DFT results

| Crystal | Space group | System | Functional | Remark | Result | experiment |
|---|---|---|---|---|---|---|
| MnPdCo2 | P4mm | - | PBE | - | electronic DOS in a window of about ±0.2 eV centered on the Fermi energy 1.220 states/eV per atom; near-E_F spin polarization -28.50 %; maximum local spin moment 3.414 μB | - |
| SnGe3Si2N8 | Pm | +1.6% uniaxial strain along [010] | HSE06@PBE | - | calculated E_g^dir 3.598 eV | - |
| L12 Ni3Ge | - | - | r²SCAN | - | lowest Γ-point phonon frequency excluding acoustic modes (imaginary reported as negative) 171.8 cm^-1 | - |
| rock salt HfC | - | -1.6% biaxial strain in the (001) plane | PET-OMat-S (machine-learned potential) | without LO-TO splitting | highest Γ-point phonon frequency 423 cm^-1 | - |
| ReO3-type WO3 | - | +2% biaxial strain in the (110) plane | revTPSS | - | mean atomic volume 14 Å3/atom | unstrained WO3 (P21/c): volume = 13.24 Å³/atom (diffraction) |
| WMo2Si6 | C222 | - | PBEsol | - | calculated E_gap 0.0 eV | - |
| TiWO5 | Amm2 | -4.5% biaxial strain in the (100) plane | vdW-DF | - | electronic DOS in a window of about ±0.2 eV centered on the Fermi energy 0.108 states/eV per atom | - |
| B2 VMn | - | +3.6% shear strain between [001] and [110] | PBE | - | avg. Fermi velocity v_F 4.900 10⁵ m/s; strain-induced change in total energy 4.772 meV/atom; shear component of the stress tensor 3.462 GPa | - |
| Se | P3121 | - | LDA | - | mean atomic volume 23 Å3/atom | volume = 26.10 Å³/atom (diffraction) |
| In5GaTe2Se4 | - | sheet, +1.5% biaxial strain in its plane | revPBE | doubtful | conduction band minimum below the vacuum level 4.2 eV | - |
| Mg2GeSiO6 | Cc | +2.4% biaxial strain in the (010) plane | PBEsol | - | distance from magnesium to the furthest atom in its first coordination sphere 2.512 Å; lattice strain Δd/d_0 of the (010) planes -1.860 % | - |
| CaAgAs | P-62m | -1.6% biaxial strain in the (0001) plane | LDA+SOC | doubtful: so small a gap may close between the k-points | calculated E_gap 0.1 eV | - |
| delta-GaSe | P63mc | - | PET-OMat-S+D3(BJ) (machine-learned potential) | - | mean atomic volume 25 Å3/atom | volume = 24.41 Å³/atom (diffraction) |
| Nb6PtAu | Pm-3 | -2.4% biaxial strain in the (001) plane | r²SCAN | - | electronic DOS in a window of about ±0.2 eV centered on the Fermi energy 1.127 states/eV per atom; strain-induced change in total energy 30.43 meV/atom; ⟨σ_∥⟩ (tension positive) -11.77 GPa | - |
| NaFeMnO4 | Imma | - | PBEsol | - | calculated E_gap 0.0 eV | - |
| CoNiAl2 | P4/mmm | +2.4% biaxial strain in the (100) plane | LDA | - | mean atomic volume 11 Å3/atom | - |
| NbSiC2 | P3m1 | P3m1 order with 12% unlike pairs | PBE | - | electronic DOS in a window of about ±0.4 eV centered on the Fermi energy 0.243 states/eV per atom | - |
| LaTiO3 | P3m1 | - | PBEsol | - | mean atomic volume 13 Å3/atom | LaTiO3 (Pm-3m): volume = 12.05 Å³/atom (diffraction) |
| zinc-blende GaSb | F-43m | +3% biaxial strain in the (001) plane | vdW-DF2 | - | strain-induced change in total energy 9.186 meV/atom; ⟨σ_∥⟩ (tension positive) 1.486 GPa | - |
| TiSi | Cmmm | -2.4% uniaxial strain along [001] | MACE-MPA-0 (machine-learned potential) | - | lowest Γ-point phonon frequency excluding acoustic modes (imaginary reported as negative) 154.4 cm^-1 | - |
| SrAgAs | P63/mmc | - | MACE-MPA-0 (machine-learned potential) | - | elastic constant C44 27.11 GPa; VRH Poisson's ratio 0.244; isotropic aggregate V_P 3.877 km/s; transverse acoustic velocity v_T in polycrystalline form 2.257 km/s; elastic Debye temperature θ_D 253.3 K | Debye temperature = 220 K (single crystal, calorimetric, low-temperature Cp/T fit with T^3 and T^5 terms) |
| CoCu3Al5 | P2/m | at 6 GPa | PW91 | - | electronic DOS in a window of about ±0.2 eV centered on the Fermi energy 0.418 states/eV per atom | - |
| V2CN | P4/mmm | - | r²SCAN | - | lowest Γ-point phonon frequency excluding acoustic modes (imaginary reported as negative) 206.6 cm^-1 | - |
| ScAlO3 | R3c | +2.4% uniaxial strain along [11-20] | PBE | - | calculated E_g^dir 4.683 eV | - |
| NiWO4 | P2/c | -1.2% uniaxial strain along [100] | PBE | - | m_e* 0.91 m_0 | - |
| Eu3Ga3Sn4 | I-43d | - | PBE+U | - | E_form -0.5 eV per atom | - |
| NiMn2Te4 | Fd-3m | - | LDA | - | magnetic moment 0.8 Bohr magnetons per atom | - |
| Ta2WTiO8 | Pm | - | PBE | - | calculated density 8.628 g/cm3; average distance from each atom to its closest neighbor 2.005 Å; unit-cell parameter a 4.880 Å; cell parameter along the b axis 2.909 Å; c-axis length 9.784 Å; interaxial angle β in the conventional cell 90.91 ° | - |
| Sc3Al2N5 | Immm | +0.5% biaxial strain in the (001) plane | PET-OMat-S (machine-learned potential) | - | mean atomic volume 11 Å3/atom | - |
| ScIn3O6 | Cm | - | PBEsol | - | mean atomic volume 13 Å3/atom | - |
| MoTi2C2Si | P-6m2 | - | r²SCAN | - | calculated E_gap 0.0 eV | - |
| Pt2Ni2SiGe3 | Pm | +2% biaxial strain in the (001) plane | PBEsol | - | unit-cell parameter a 5.548 Å; cell parameter along the b axis 3.628 Å; c-axis length 5.802 Å; calculated density 10.71 g/cm3; average distance from each atom to its closest neighbor 2.373 Å; shortest Ni nearest-neighbour distance 2.271 Å | - |